Simulation summary

C14 CaMg2(10-10) slab, 16.1 Å slab / PBEsol / workfunction: 3.19 eV
B2 CuPd (Pm-3m) / PBE / direction-averaged Drude plasma frequency: 5.705 eV / directionally averaged resistivity–mean free path product: 9.583 10⁻¹⁶ Ω m² / in-plane Drude plasma frequency: 5.685 eV / Drude plasma energy ħω_p along the c axis: 5.689 eV / basal-plane resistivity scaling figure of merit (ρ0λ): 9.656 10⁻¹⁶ Ω m² / ρλ product along [001]: 9.632 10⁻¹⁶ Ω m²
trigonal HfWVC3(11-20) slab (P3m1, trigonal), 9.4 Å slab / PBEsol / workfunction: 4.16 eV
tetragonal barium calcium tungstate (I4/m, tetragonal) / r2SCAN / calculated largest energy gap near the Fermi level: 3.341 eV / calculated HOMO-LUMO energy gap ΔEHL: 3.341 eV [measured: band gap 3.6 eV (powder, diffuse reflectance)]
Pb2SeTe (R-3m), (11-20) surface, 8.9 Å film / revTPSS / electron affinity (EA): 3.74 eV
monoclinic ordered InAs0.5Sb0.5 (Cm, monoclinic) / PBEsol / unit cell dimension a: 6.349 Å / lattice constant b: 5.684 Å / lattice constant c: 6.287 Å / calculated density: 7.175 g cm⁻³ / nearest-neighbor distance averaged over all atoms: 2.803 Å / β angle of the conventional unit cell: 119.6 degrees
tetragonal TaTiC2(110) slab (P4/mmm, tetragonal), 4.4 Å slab / PBEsol / DOS within ~0.2 eV of EF: 0.361 states/eV per atom
ZrO2 (P42/nmc), (100) surface, 16.3 Å film / PBE / VBM depth below vacuum: 5.67 eV
pyrite-type platinum diantimonide(111) slab, 3.7 Å slab / r2SCAN / workfunction: 4.33 eV
NiSb2O4 (P42/mbc), neutral Ni-on-Sb antisite, 28-atom cell / PBE (remark: not the ground state; doubtful) / average outward movement of the atoms coordinating the defect site: 0.010 Å / largest atomic shift in the host crystal: 0.225 Å
HfZr (P-6m2), (11-20) surface, 9.5 Å film / r2SCAN / surface energy per unit area: 1.86 J/m^2
Na3LiO2 (Pn-3m) / PBE / electron effective mass: 0.38 mₑ
orthorhombic ordered TiNb0.5Ta0.5Si2 (Pmmm, orthorhombic), point defect Si_Nb^{×}, 32-atom supercell / PBE / DOS within ~0.4 eV of EF: 0.597 states/eV per atom
Ta2NbC3 (P-3m1), (10-10) surface, 8.1 Å film / PBE (remark: doubtful: it includes the strain energy of another functional's geometry) / surface energy per unit area: 3.43 J/m^2
trigonal PtAu2Cu9 (P-3m1, trigonal) / PET-MAD-S 1.6 (machine-learned potential) / bulk modulus K: 138 GPa
rhombohedral Sb2STe2 (R3m, rhombohedral), ultrathin sheet, 2 monolayers / PBE+D3(BJ) / cleavage energy: 0.54 J/m^2
LiBeAs (P4/nmm), (100) surface, 9.4 Å film / r²SCAN+D3(BJ) / electron affinity (EA): 3.00 eV
trigonal WMo2CrN4(11-20) slab (P-3m1, trigonal), 5.6 Å slab / r2SCAN (remark: doubtful) / DOS within ~0.2 eV of EF: 0.554 states/eV per atom
Ni2GeSi (Pmn21), (010) surface, 5.2 Å film / PBEsol / workfunction: 4.72 eV
monoclinic ordered Si0.5Ge0.5 (Cm, monoclinic), point defect As_Ge (next to 1 Ge and 3 Si), 1 of 18 replaced / r2SCAN / calculated largest energy gap near the Fermi level: 0.655 eV / calculated HOMO-LUMO energy gap ΔEHL: 0.000 eV [measured: Si0.5Ge0.5 (alloy, amorphous): optical gap 1.43 eV (film, hydrogenated a-Si,Ge:H, about 50 at.% Ge, magnetron sputtered, Tauc plot)]
cinnabar CdTe (P3121) / PBEsol / volume per atom: 30.3 Å3/atom [measured: CdTe (F-43m): volume 34.01 Å³/atom (diffraction)]
ordered MoS1.5Te0.5, ultrathin sheet / RPBE / VBM depth below vacuum: 5.25 eV
monoclinic ordered Sc0.8In0.2N(100) slab (C2/m, monoclinic), 18.4 Å slab / r²SCAN+D3(BJ) / electron affinity (EA): 3.26 eV
monoclinic ordered MoS0.75Te1.25 (Pm, monoclinic), ultrathin sheet, 2 monolayers / PBE+D3(BJ) / cleavage energy: 0.46 J/m^2
ferroelectric sodium nitrite, point defect C_N, 25% C doping / PBE / net spin magnetization integrated over the cell: 1 Bohr magnetons / highest spin magnetic moment among all atomic sites: 0.261 Bohr magnetons
Al5GaSe6, ultrathin sheet / MACE-MPA-0+D3(BJ) (machine-learned potential) / E_f: -0.62 eV atom⁻¹
orthorhombic potassium lanthanum fluoride (Pmn21, orthorhombic) / PBEsol / unit cell dimension a: 3.819 Å / lattice constant b: 6.870 Å / lattice constant c: 7.347 Å
B2 CoFe (Pm-3m, cubic) / r2SCAN / volume per atom: 11.4 Å3/atom [measured: volume 11.66 Å³/atom (diffraction)]
orthorhombic ordered Ge0.25Si0.75(100) slab (Pmn21, orthorhombic), hydrogen-terminated film, 5.8 Å thick / LDA / calculated electronic band gap: 1.47 eV
trigonal InGaNAs(11-20) slab (P3m1, trigonal), 5.6 Å slab / r2SCAN / electron affinity (EA): 4.61 eV
trigonal ordered Ta0.5Nb0.5C (P3, trigonal) / r2SCAN / DOS within ~0.4 eV of EF: 0.470 states/eV per atom
orthorhombic SnPb5S4Se2 (Cmmm, orthorhombic) / PBEsol / bulk modulus K: 58 GPa